Calculated properties

Compound, Space group, System, Theory, Result, lab value
HfNb2V3N6, "P3m1, #156", "neutral hafnium-on-niobium antisite (Hf_Nb) (site 2 of 2), calculated in a cell of 48 atoms", DFT-PBEsol, density of states within about 0.4 eV of the Fermi level 0.395 states/eV per atom, -
La2BiO2, I4/mmm, "Na substituting for La, 1 in 10", DFT-HSE06, density of states within about 0.4 eV of the Fermi level 0.096 states/eV per atom, -
CoAg, P-3m1, "Ni substituting for Co (3-fold site), 25% Ni", DFT-PBEsol, density of states within about 0.4 eV of the Fermi level 1.028 states/eV per atom; spin polarisation near the Fermi level -69.05 %; net spin moment of the cell 5.875 μB; largest spin moment on one atom 1.831 μB, -
Ca2Au3Zn4Sn, "C222, #21", "indium atom occupying a gold lattice site (In_Au) (8-fold site), 1 out of 9", DFT-HSE06, density of states within about 0.4 eV of the Fermi level 0.353 states/eV per atom, -
Sc2ZrPd3, "P4/mmm, #123", "neutral palladium vacancy defect (Vac_Pd) (8-fold site), calculated in a cell of 24 atoms", DFT-HSE06, density of states within about 0.4 eV of the Fermi level 0.754 states/eV per atom, -
Sc3TiNi2Pd2, F222, -, MS-PBEl, density of states within about 0.4 eV of the Fermi level 0.771 states/eV per atom, -
Mn2PdAu3, Cmmm, "neutral Mn vacancy, 36-atom cell", DFT-PBEsol, density of states within about 0.4 eV of the Fermi level 0.493 states/eV per atom; spin polarisation near the Fermi level -0.54 %; net spin moment of the cell 4.371 μB; largest spin moment on one atom 4.064 μB, -
Zr4AlC2Sb, "P-6m2, #187", "neutral zirconium vacancy defect (Vac_Zr) (site 2 of 2), calculated in a cell of 32 atoms", DFT-PBEsol, density of states within about 0.4 eV of the Fermi level 0.503 states/eV per atom, -
TaCo4Cu, F-43m, "neutral Cu-on-Co antisite, 24-atom cell", DFT-r2SCAN, density of states within about 0.4 eV of the Fermi level 0.871 states/eV per atom; spin polarisation near the Fermi level -47.07 %; net spin moment of the cell 20.56 μB; largest spin moment on one atom 1.671 μB, -
antiperovskite Co3PdN, -, "neutral hydrogen interstitial (H_i), calculated in a cell of 35 atoms", vdW-DF-cx, density of states within about 0.4 eV of the Fermi level 1.125 states/eV per atom; spin polarisation near the Fermi level -59.16 %; net spin moment of the cell 33.79 μB; largest spin moment on one atom 1.519 μB, -
Ru3Rh2CoAl6, "Immm, #71", "neutral cobalt-on-ruthenium antisite (Co_Ru) (site 2 of 2), calculated in a cell of 24 atoms", BLYP, density of states within about 0.4 eV of the Fermi level 0.374 states/eV per atom, -
RuO2, Pa-3, "Pt substituting for Ru, 1 in 8", DFT (LDA), density of states within about 0.4 eV of the Fermi level 0.501 states/eV per atom, -
Hf2Zr3C2N3, "R3m, #160", "boron atom occupying a carbon lattice site (B_C) (next to 3 Hf and 3 Zr), 1 out of 8", r2SCAN+SOC, density of states within about 0.4 eV of the Fermi level 0.220 states/eV per atom, -
pentavanadium octasulfide (V5S8), "C2/m, #12", -, DFT-r2SCAN, density of states within about 0.4 eV of the Fermi level 0.428 states/eV per atom; spin polarisation near the Fermi level 69.68 %; largest spin moment on one atom 1.929 μB, "ordered moment 1.5 μB (for V, neutron diffraction)"
La2Ir3RhSi4, "C222, #21", "aluminum atom occupying a silicon lattice site (Al_Si) (next to 4 Ir and 1 Si), 1 out of 12", DFT-r2SCAN, density of states within about 0.4 eV of the Fermi level 0.395 states/eV per atom, -
HfNi2Si2, I4/mmm, "As substituting for Si, 1 in 18", r2SCAN+rVV10, density of states within about 0.4 eV of the Fermi level 0.491 states/eV per atom, -
NiIr2Si2, C2/m, -, DFT-HSE06, density of states within about 0.4 eV of the Fermi level 0.362 states/eV per atom, -
Mg2YAu, "F-43m, #216", -, optPBE-vdW, density of states within about 0.4 eV of the Fermi level 0.545 states/eV per atom, -
Ta2NbTe4, "Pm, #6", -, DFT-r2SCAN, density of states within about 0.4 eV of the Fermi level 0.388 states/eV per atom; energy of mixing from Nb3Te4 and Ta3Te4 in the P63/m structure -1.713 meV/atom, -
Ca3Ir4Ge4, "I-43m, #217", "neutral germanium-on-iridium antisite (Ge_Ir), calculated in a cell of 33 atoms", SG4, density of states within about 0.4 eV of the Fermi level 0.293 states/eV per atom, -
TiNbMoCo, "F-43m, #216", -, DFT (LDA), density of states within about 0.4 eV of the Fermi level 0.736 states/eV per atom, -
SrCa3Mg, "Pm-3m, #221", -, vdW-DF-cx, density of states within about 0.4 eV of the Fermi level 1.118 states/eV per atom, -
Ti3Cu2Al, "P4/mmm, #123", "cobalt atom occupying a copper lattice site (Co_Cu), 1 out of 8", DFT-r2SCAN, density of states within about 0.4 eV of the Fermi level 0.828 states/eV per atom; spin polarisation near the Fermi level 1.84 %; largest spin moment on one atom 1.487 μB, -
Pt2CuAl6, "Immm, #71", "neutral platinum-on-copper antisite (Pt_Cu), calculated in a cell of 36 atoms", r2SCAN+D3(BJ), density of states within about 0.4 eV of the Fermi level 0.372 states/eV per atom, -